Calculated properties

A two-dimensional structure of Hf2ZrTiS8 (space group No. 10) (3L) was studied in HSE, where its calculated smallest direct gap equals 1.509 eV.
The (110) surface of zinc-blende GaAs (space group F-43m) (18.3 Å film) was studied in HSE06@PBE, where its calculated smallest direct gap equals 1.237 eV. In the lab, bulk GaAs (cubic, F-43m) shows a band gap of 1.4 eV (298 K).
GeSiO4 (space group No. 5) was studied in GGA-PBEsol, where its calculated smallest direct gap equals 4.308 eV.
Within r²SCAN, the (0 1 0) surface plane of RbInBr4 (space group No. 14) (d_slab = 7.2 Å) is found to have a calculated smallest direct gap of 3.206 eV.
Within GGA-PBE, the (11-20) surface of GaAl2Sb3 (space group P3m1) (8.7 Å film) is found to have a calculated smallest direct gap of 1.086 eV.
Within HSE06@PBE, Pb2SSe (space group R-3m) is found to have a calculated smallest direct gap of 0.577 eV. Measurements on PbS0.5Se0.5 (alloy, Fm-3m) find a band gap of 0.33 eV (300 K).
The (0 1 0) surface plane of gamma-CsPbI3 (space group No. 62) (d_slab = 9.8 Å) was studied in HSEsol, where its calculated smallest direct gap equals 3.498 eV.
The (1 0 0) surface plane of Ga2PAs (space group No. 31) (d_slab = 7.9 Å) was studied in HSE06@PBE, where its calculated smallest direct gap equals 2.443 eV. In the lab, GaP0.5As0.5 (alloy, F-43m) shows a smallest direct gap of 2.04 eV (polycrystal, 1e+17 carriers per cm³, 300 K, electroreflectance).